According to BEEF-vdW, BeCd3Te2Se2 (space group Cmm2) has an E_form of -0.48 eV/atom.
According to MS1, TiMo2Cu (space group F-43m) has an atomic volume of 14.8 Å^3/atom.
According to GGA-PBEsol, ZnSb₂ (space group Pna2₁, #33) has an E_form of 0.02 eV/atom.
At the HSE level, MgZrIrMn (space group F4̄3m, #216) shows a net magnetic moment μ of 1.00 μB per atom.
At the DFT-LDA level, Ir4In4AlB (space group C2/m) shows a density of states within about 0.4 eV of the Fermi energy of 0.350 states/eV per atom.
According to GGA-PBEsol, MgVCl₆ (space group R3̄, #148) has a lowest q = 0 optical phonon frequency ν_opt (minus sign if imaginary) of 101.5 cm⁻¹.
According to GGA-PBEsol, Rh₃Co (space group Pm3̄m, #221) has a lowest q = 0 optical phonon frequency ν_opt (minus sign if imaginary) of 152.4 cm⁻¹.
According to PET-OMat-S (machine-learned potential), LuZnPO (space group R3̄m, #166) has a lowest q = 0 optical phonon frequency ν_opt (minus sign if imaginary) of 80.43 cm⁻¹, an average lattice thermal conductivity at room temperature of 4.138 W/mK, a κ_lat ⊥ c at room temperature of 5.010 W/mK, a c-axis lattice thermal conductivity at room temperature of 2.394 W/mK and an isotropic average of the lattice thermal conductivity tensor at room temperature in the absence of isotopic disorder of 4.189 W/mK.
According to PET-OMat-S (machine-learned potential), HgInGaTe4 (space group I-4) has a lowest q = 0 optical phonon frequency ν_opt (minus sign if imaginary) of 38.65 cm⁻¹.
At the HSE06+D3(BJ) level, Na₂Bi₂O₂SSe (space group P4mm, #99) (remark: doubtful: it includes the strain energy of another functional's geometry) shows an E_form of -1.05 eV/atom.
At the GGA-PBEsol level, Sc₂PbTiO₆ (space group R3, #146) (+1.2% (0001) biaxial strain) shows a strain energy of 3.404 meV per atom and a mean in-plane normal stress in the tension-positive convention of 3.683 GPa.
According to HSE, VFeB₂ (space group Amm2, #38) (P = 10 GPa) has a density of states within about 0.2 eV of the Fermi energy of 0.232 states/eV per atom, a spin polarization P close to the Fermi level of 10.37 % and a maximum atom-resolved spin moment of 2.725 μ_B.
At the GGA-PBEsol level, Sc₂GaAlN₄ (space group C2/m, #12) shows an E_form of -1.38 eV/atom.
According to GGA-PBEsol, Sr₂SSe (space group R3m, #160) has an atomic volume of 28.3 Å^3/atom.
According to evGW@r²SCAN, LiLa₂NbO₆ (space group R3, #146) has a theoretical minimum direct band gap of 6.439 eV.
According to HSE12s, Mo₆RhAl (space group Pm3̄, #200) has a theoretical band gap of 0.00 eV.
At the GGA-PBEsol level, KBaSrO6I (space group R3) shows an atomic volume of 18.1 Å^3/atom.
At the GGA-PBEsol level, Au₅Cu (space group P4/mmm, #123) (remark: without LO-TO splitting) shows a highest phonon wavenumber at q = 0 (without LO–TO splitting) of 200 cm⁻¹.
At the GGA-PBEsol level, YAgGa (space group P6̄m2, #187) shows a Debye temperature derived from elastic moduli of 301.2 K.
At the HISS level, ZrSnO₄ (space group Cmmm, #65) shows a theoretical minimum direct band gap of 5.037 eV.
According to HSE, Rb₂MnCl₅Br (space group I4mm, #107) has an atomic volume of 29.3 Å^3/atom.
At the DD-r²SCANH level, Ag₃TaSSe₃ (space group R3m, #160) shows a theoretical minimum direct band gap of 3.628 eV.
At the DFT-LDA level, CoTeI (space group Pmmn, #59) (uniaxially strained by +2.4% along [100]) shows a density of states within about 0.2 eV of the Fermi energy of 0.489 states/eV per atom, a strain energy of 5.414 meV per atom and a uniaxial tensile stress (negative in compression) of 2.875 GPa.
At the HSE03 level, β-tellurium trioxide shows a theoretical band gap of 2.70 eV. Experimentally, it has a band gap of 3.25 eV (VF3-type rhombohedral (phase I, beta-TeO3), powder).
According to MACE-MPA-0 (machine-learned potential), Ge4MgSSe4 (space group R3m) has an E_form of -0.41 eV/atom.
According to r²SCAN, TaN (space group Pm-3m) has a lattice constant a of 4.230 Å, a mass density of 12.83 g/cc, an average distance from each atom to its closest neighbor of 2.115 Å and an average bond length from Ta to its 4 closest atoms of 2.115 Å. Measurements on TaN (ε, hexagonal, P-62m) find a density of 14.3 g/cm³.
At the AFQMC level, zinc-blende indium(III) phosphide (space group F4̄3m, #216) shows an atomic volume of 25.2 Å^3/atom. In experiments on it, the volume is 25.27 Å³/atom (diffraction).
At the DFT-LDA level, InGaBi2S2 (space group Cm) shows an atomic volume of 26.9 Å^3/atom.
According to GGA-PBEsol, AgTeF6 (space group Fm-3m) (+2.4% biaxial strain in the (111) plane) has a lowest q = 0 optical phonon frequency ν_opt (minus sign if imaginary) of 39.75 cm⁻¹.
At the HSE level, In₂Te (space group C2/m, #12) (-3% (001) biaxial strain) shows a density of states within about 0.2 eV of the Fermi energy of 0.273 states/eV per atom.
At the PET-MAD-S 1.6 (machine-learned potential) level, Cd₂GeS₄ (space group I4̄, #82) shows an atomic volume of 24.0 Å^3/atom.
According to SCAN+rVV10, IrO2 (space group P42/mnm) (+1.12% shear strain between [100] and [001]) has a density of states within about 0.2 eV of the Fermi energy of 0.470 states/eV per atom, a strain energy of 0.350 meV per atom and a shear stress of 1.350 GPa.